Calculated properties

Compound & Symmetry & System & Functional & Average volume per atom [Å3/atom] & experimental value \\
\hline
ordered In$_{0.5}$Al$_{0.5}$P$_{0.5}$Sb$_{0.5}$ & Pmm2 & at 2 GPa & r2SCAN & 26.4 & - \\
ZrV2Mo3 & Cmmm & - & r2SCAN & 15.7 & - \\
TiSi2-type TiGe$_{2}$ & - & - & optB86b-vdW & 16.1 & volume = 15.97 Å³/atom (diffraction) \\
Pb$_{2}$SnBr$_{6}$ & R$\bar{3}$m & at 3 GPa & r2SCAN+rVV10 & 30.8 & - \\